Computed values

1. Cu2InAlO4 in R-3m: SevenNet-0 (machine-learned potential) lowest ω_opt(Γ) (< 0 if imaginary) 41.39 cm-1
2. rhombohedral KBe2BO3F2 in R32: PBEsol calculated largest gap near EF 6.244 eV, calculated occupied-unoccupied gap 6.244 eV; vs measured: optical gap = 8.43 eV (UV absorption edge)